DFT results

YSc2InN4 (#139) (uniaxial strain ∥ [100]: +2.25%) was studied in DFT-PBEsol, where its lattice constant c equals 9.156 Å, its density equals 5.782 g/cm³, its mean distance to the nearest neighbour equals 2.287 Å, its shortest distance from Sc to its first shell of neighbours equals 2.286 Å, its longest distance from Sc to its first shell of neighbours equals 2.373 Å and its mean transverse strain equals -0.507 %. Within DFT-PBEsol, Ga5AlN6 (#146) (under biaxial strain of -2.4% in the (0001) plane, other dimensions fixed) (remark: doubtful: two programs disagree under PBEsol) is found to have an energy relative to the unstrained cell of 20.77 meV/atom. B3P2Sb (#44) was studied in PET-MAD-S 1.6 (machine-learned potential), where its shear modulus (Hill average) equals 126.4 GPa, its Young's modulus (Hill average) equals 295.2 GPa, its Poisson's ratio (Hill average) equals 0.168, its Vickers hardness (empirical estimate) equals 19.09 GPa, its longitudinal speed of sound in a polycrystal equals 8.453 km/s and its transverse speed of sound in a polycrystal equals 5.341 km/s. BaAg2Se2 (#139) (under biaxial strain of +2% in the (001) plane, other dimensions fixed) was studied in SevenNet-0 (machine-learned potential) (remark: without LO-TO splitting), where its top optical phonon equals 136 cm⁻¹. ordered Ge0.5Si2.5N4 (#82) was studied in DFT-PBEsol, where its static permittivity equals 9.9. CoRh2O4 (#227) (-2.25% equibiaxial strain in (001)) was studied in DFT-PBE, where its largest spin moment on one atom equals 2.247 μB and its mean in-plane stress, positive in tension equals -5.601 GPa. Measurements on CoRh2O4 (Fd-3m) find an ordered moment of 3.11 μB (for Co, at 4 K, by neutron diffraction, on a powder). CsLiNb2O6 (#160) was studied in DFT-PBEsol, where its mean electron mass equals 1.43 electron masses. D023 ZrAl3 (under 5 GPa) was studied in EAM (force field), where its volume equals 17.4 Å³ per atom. When ZrAl3 (I4/mmm) at ambient pressure is measured, the volume is 17.26 Å³/atom (diffraction). Within PBE+D3(BJ), ordered Sn2.5Ge1.5C (#8) (remark: doubtful: it includes the strain energy of another functional's geometry) is found to have an energy of formation of 0.52 eV per atom. Within PBE+D3(BJ), rocksalt RbCl (#225) is found to have a Poisson's ratio (Hill average) of 0.287, a longitudinal speed of sound in a polycrystal of 3.128 km/s, a transverse speed of sound in a polycrystal of 1.709 km/s and an elastic Debye temperature of 172.3 K. Measurements on it find a Poisson's ratio of 0.3 (polycrystal, 298 K), a longitudinal speed of sound of 3.094 km/s (rock salt, 300 K, Hill average from single-crystal stiffnesses, ultrasonic pulse), a transverse speed of sound of 1.662 km/s (rock salt, 300 K, Hill average from single-crystal stiffnesses, ultrasonic pulse) and a Debye temperature of 168.8 K. Within PBE+D3(BJ), CuAlCl2Br2 (#8) is found to have a calculated smallest direct gap of 1.589 eV. Experiment gives CuAlCl2Br2 (alloy, P-42c) an optical gap of 4.39 eV (diffuse reflectance onset). Within DFT-PBEsol, Mg2SnSiO6 (R3) (on the lattice of Mg2GeSiO6) is found to have a calculated band gap of 3.85 eV. Within DFT-PBE, cubic perovskite RbCdCl3 (at the lattice parameters of CsCdCl3) is found to have a lowest optical phonon at the zone centre (negative if imaginary) of 31.54 cm⁻¹. ordered Ga0.25Al0.75Sb (#160) was studied in PET-OMat-S (machine-learned potential), where its volume equals 30.2 Å³ per atom. ordered ZnS0.5Se0.5 (#156) (ε = -2.25% along [0001], all other strain components zero) was studied in DFT-PBEsol, where its calculated band gap equals 1.61 eV. Ba5Fe2Cr3O14 (#8) was studied in PBE+U, where its energy of formation equals -2.49 eV per atom. A sheet of NbSe2 was studied in DFT (r2SCAN), where its work function equals 5.03 eV. ordered Ga0.75Al0.25N (#215) was studied in SevenNet-0+D3(BJ) (machine-learned potential), where its volume equals 11.2 Å³ per atom. InSb (#71) was studied in DFT-PBE, where its density equals 6.966 g/cm³, its mean distance to the nearest neighbour equals 3.065 Å, its lattice constant a equals 3.266 Å, its lattice constant b equals 5.635 Å, its lattice constant c equals 6.129 Å and its shortest distance from In to another atom equals 3.065 Å. As measured, it has a = 3.18 Å (synchrotron X-ray diffraction, on the paper's own axes). As measured, InSb (F-43m) has a density of 5.76 g/cm³ (single crystal). Within DFT-PBE, YZnIn (Imma) (-3% uniaxial strain along [010]) is found to have a lattice constant a of 5.638 Å, a lattice constant b of 5.784 Å, a lattice constant c of 8.122 Å, a density of 6.749 g/cm³, a mean distance to the nearest neighbour of 3.002 Å and a shortest distance from In to its first shell of neighbours of 2.864 Å. A sheet of MoSe2 was studied in HSE06@PBE, where its electron affinity equals 3.50 eV. HfTi2V3N6 (#12) (uniaxial strain ∥ [001]: +1%) was studied in GFN1-xTB (tight binding) (remark: doubtful: it relaxed to a cell whose proportions differ from the given one's by over 8%), where its energy relative to the unstrained cell equals 0.795 meV/atom and its uniaxial stress, positive in tension equals 2.482 GPa. Y2O3 (#167) was studied in DFT (r2SCAN), where its calculated smallest direct gap equals 5.235 eV. Experiment gives Y2O3 (Ia-3) a band gap of 5.6 eV (approximate value). Within hybrid DFT (HSE06), Pb4SSeTe2 (#25) (+0.8% equibiaxial strain in (001)) (remark: doubtful: the step to a band edge, which was taken from another method's bands, may not hold here) is found to have a calculated band gap of 0.98 eV. Within PET-OMat-S (machine-learned potential), Li2SiO3 (#36) (-0.8% equibiaxial strain in (100)) is found to have a volume of 10.0 Å³ per atom. As measured, unstrained Li2SiO3 (Cmc21) has a volume of 9.84 Å³/atom (diffraction). Within DFT-PBE, Tm2NiGa5Sn2 (#99) is found to have an energy of formation of -0.28 eV per atom. MgSiP2 (#166) was studied in DFT-PBE, where its energy of formation equals -0.19 eV per atom. Within DFT-PBE, rutile SnO2 (P42/mnm) (-1.5% biaxial strain in the (001) plane) (remark: doubtful) is found to have a calculated band gap of 0.76 eV. Experiment gives unstrained SnO2 (P42/mnm) a band gap of 3.6 eV (300 K, optical). Within DFT-PBE, ZnTe (-1% equibiaxial strain in (001)) is found to have an energy relative to the unstrained cell of 1.259 meV/atom and a mean in-plane stress, positive in tension of -0.621 GPa. Within DFT-PBEsol, AgBSi (#194) (under 10 GPa) is found to have a volume of 12.7 Å³ per atom. Within DFT-PBE, In2Ga2AsP3 (#44) (under 0.5 GPa) is found to have a volume of 21.3 Å³ per atom. ZnS (F-43m) (on the lattice of ZnSe) was studied in Stillinger-Weber (force field) (remark: without LO-TO splitting), where its top optical phonon equals 413 cm⁻¹. As measured, unstrained ZnS (F-43m) has a highest zone-centre phonon of 277.5 cm⁻¹ (16 K, Raman scattering).